Computed values

Calculations on hexagonal PbTe (lead telluride) (P63/mmc) (uniaxially strained by +0.8% along [11-20]) with DFT-r2SCAN yield a volume per atom of 35.5 A^3/atom. As measured, unstrained PbTe (Fm-3m) has a volume of 33.60 Å³/atom (diffraction).